r2SCAN+rVV10 run on K4Sr2SiP4 in Cc finished: volume = 28.4 Å^3/atom
r2SCAN meta-GGA run on CaTi2Rh2 in I4/mmm finished: volume = 19.3 Å^3/atom
r2SCAN meta-GGA run on Hf2MoIr in P4/mmm finished: volume = 17.5 Å^3/atom
r2SCAN+rVV10 run on K4CdBi2 in C2221 finished: volume = 41.6 Å^3/atom
r2SCAN meta-GGA run on Zr2CuB2 in Cmmm finished: volume = 13.2 Å^3/atom
r2SCAN+rVV10 run on Cs3Ho2TmSe6 in C2/m finished: volume = 31.3 Å^3/atom
r2SCAN meta-GGA run on Pd4AgTe in P21/m finished: volume = 17.1 Å^3/atom
r2SCAN meta-GGA run on Sr2MgIr4Sb3 in P-4m2 finished: volume = 21.4 Å^3/atom
r2SCAN meta-GGA run on BaLa2(Te3O8)(TeO3)2 in C2/c finished: volume = 16.7 Å^3/atom
r2SCAN meta-GGA run on Mg8Ir2Sn in Immm finished: volume = 19.0 Å^3/atom
r2SCAN meta-GGA run on MgPd6As in P4/mmm finished: volume = 15.1 Å^3/atom
r2SCAN meta-GGA run on RhPt6Zn in P4/mmm finished: volume = 14.9 Å^3/atom
r2SCAN+rVV10 run on Ce2SeCl2 in R-3m finished: volume = 28.3 Å^3/atom
r2SCAN meta-GGA run on Sr6N3H2Br in P-3m1 finished: volume = 21.4 Å^3/atom
r2SCAN meta-GGA run on NbRuGa in P-62m finished: volume = 15.4 Å^3/atom
r2SCAN meta-GGA run on AcSbF8 in P21/m finished: volume = 16.4 Å^3/atom
r2SCAN meta-GGA run on VNiPt in Imm2 finished: volume = 12.8 Å^3/atom
r2SCAN meta-GGA run on TiFeIrIn in F-43m finished: volume = 15.3 Å^3/atom
r2SCAN+rVV10 run on C14H12CdN4O5S2 in C2/c finished: volume = 11.3 Å^3/atom
r2SCAN+rVV10 run on C3H8N4O2S in P21/c finished: volume = 9.8 Å^3/atom [experimental value: volume 10.12 Å³/atom (100 K, diffraction)]
r2SCAN+rVV10 run on Ag3SnSe2S2 in C2 finished: volume = 25.0 Å^3/atom
r2SCAN meta-GGA run on Mg8RhGa2 in C2/m finished: volume = 19.4 Å^3/atom
r2SCAN meta-GGA run on Cu5Zn2Al in I4/mmm finished: volume = 12.2 Å^3/atom
r2SCAN meta-GGA run on Y6P2NS3 in C2/m finished: volume = 20.7 Å^3/atom
r2SCAN meta-GGA run on Sr2CuRh3O8 in Cm finished: volume = 13.6 Å^3/atom
r2SCAN+rVV10 run on Tl6SeSF2 in P1 finished: volume = 26.7 Å^3/atom
r2SCAN meta-GGA run on Ni5Cu6 in C2/m finished: volume = 10.9 Å^3/atom
r2SCAN meta-GGA run on Tl2Pt3SnS6 in P-3m1 finished: volume = 23.6 Å^3/atom
r2SCAN+rVV10 run on C14H14Br2O2Se in P-1 finished: volume = 11.1 Å^3/atom
r2SCAN meta-GGA run on AcCdPO in P4/nmm finished: volume = 21.3 Å^3/atom
r2SCAN+rVV10 run on Cs2KNp3S8 in R3m finished: volume = 33.4 Å^3/atom
r2SCAN+U run on FrNiInF6 in Imma finished: volume = 17.1 Å^3/atom